Simulation summary

Calculations on MoS2 (space group P-6m2) (at 2 GPa) with DFT (LDA) yield a calculated direct gap E_g,dir of 1.811 eV.
With DSH, we obtain for Cs2ScI5 (space group P4/mmm) a calculated direct gap E_g,dir of 4.721 eV.
Calculations on H₂TeAsF₅ (space group P2₁, no. 4) with rev-vdW-DF2 (remark: doubtful: the cells may differ in a second way, such as a distortion that only some of them made, so their differences needn't come from the stated change) yield a calculated direct gap E_g,dir of 2.915 eV.
With DFT-HSE06, we obtain for Cd₅ZnSSe₅ (space group P3m1, no. 156) (-2% biaxial strain parallel to (0001)) a calculated direct gap E_g,dir of 1.500 eV, a direction-averaged hole mass m_h (harmonic mean) of 0.340 m₀, a strain energy per atom of 6.664 meV/atom and a mean in-plane normal stress in the tension-positive convention of -1.787 GPa.
With DD-RSH-CAM, we obtain for Pb2SBr2 (space group R-3m) a calculated direct gap E_g,dir of 2.326 eV.
Calculations on WMo3Se8 (space group P-6m2) (-3% biaxial strain in the (0001) plane, other dimensions held) with r²SCAN+D3(BJ) yield a calculated direct gap E_g,dir of 1.713 eV.
With DFT-HSE06, we obtain for Pb₂CdSnS₄ (space group P4mm, no. 99) (biaxially strained by +1.5% in the (001) plane, cell otherwise fixed) a calculated direct gap E_g,dir of 0.514 eV.
With r²SCAN+D3(BJ), we obtain for C₇H₅NO₅ (space group P1̄, no. 2) (+1.5% biaxial strain parallel to (001)) a calculated direct gap E_g,dir of 2.776 eV.
Calculations on YTaN₂O (space group P2₁/c, no. 14) with HSEsol yield a calculated direct gap E_g,dir of 2.919 eV. In experiments on YTaN2O (alloy, Pnma), the band gap is 2.1 eV (diffuse reflectance).
With GW (G₀W₀@r²SCAN), we obtain for NaBaHgBi (space group F4̄3m, no. 216) a calculated direct gap E_g,dir of 1.238 eV.
Calculations on silicon phosphide (space group P3̄m1, no. 164) with HSE06+D3(BJ) yield a calculated direct gap E_g,dir of 2.670 eV. In the lab, SiP (Cmc21) shows a band gap of 1.71 eV.
Calculations on LuHfNO₂ (space group Imma, no. 74) with DFT-HSE06 yield a calculated direct gap E_g,dir of 1.791 eV and a median optical transition energy of 7.989 eV.
Calculations on C₁₈H₁₂N₆NiS₄ (space group P1̄, no. 2) (under 3 GPa) with DFT (LDA) yield a calculated direct gap E_g,dir of 1.007 eV.
With WC, we obtain for RbCuAg₂Se₂ (space group C2/m, no. 12) (remark: doubtful: it relaxed to a cell whose proportions differ from the given one's by over 8%) a calculated direct gap E_g,dir of 1.894 eV.
Calculations on KZnCoH6 (space group P312) (at 10 GPa) with SCAN0 yield a calculated direct gap E_g,dir of 5.224 eV.
Calculations on Pb3Ge5Se2Te6 (space group Cm) (+1% uniaxial strain along [100], other dimensions held) with DFT-HSE06 yield a calculated direct gap E_g,dir of 0.828 eV.
Calculations on RbAuC2 (space group P4/mmm) with DFT (LDA) yield a calculated direct gap E_g,dir of 1.914 eV.
With PBE0, we obtain for aluminum monoxide (space group Imm2, no. 44) (-2% biaxial strain parallel to (010)) a calculated direct gap E_g,dir of 3.866 eV.
Calculations on vanadium pentoxide (space group C2/c, no. 15) (constrained to the Ta₂O₅ lattice) with DFT-HSE06 yield a calculated direct gap E_g,dir of 2.871 eV. As measured, unstrained V2O5 (Pmmn) has a smallest direct gap of 2.3 eV (powder, diffuse reflectance).
With HSE06@PBE, we obtain for SnGe₄Si₇ (space group Cm, no. 8) (-1% biaxial strain parallel to (010)) a calculated direct gap E_g,dir of 0.708 eV.
With DFT-r2SCAN, we obtain for 2H delafossite YCuO₂ (biaxially strained by +2.4% in the (101̄0) plane, cell otherwise fixed) a calculated direct gap E_g,dir of 2.891 eV.
With DD-PBE0, we obtain for Ag2SnCl6 (space group R-3) (-3% biaxial strain in the (0001) plane, other dimensions held) a calculated direct gap E_g,dir of 3.911 eV.
With r²SCAN+rVV10, we obtain for Sn4Se3SC4N4F4 (space group Pm) (-0.75% biaxial strain in the (001) plane) a calculated direct gap E_g,dir of 2.988 eV.
With GLLB-SC, we obtain for Rb₂ZrI₃Br₃ (space group R3̄m, no. 166) a calculated direct gap E_g,dir of 3.588 eV.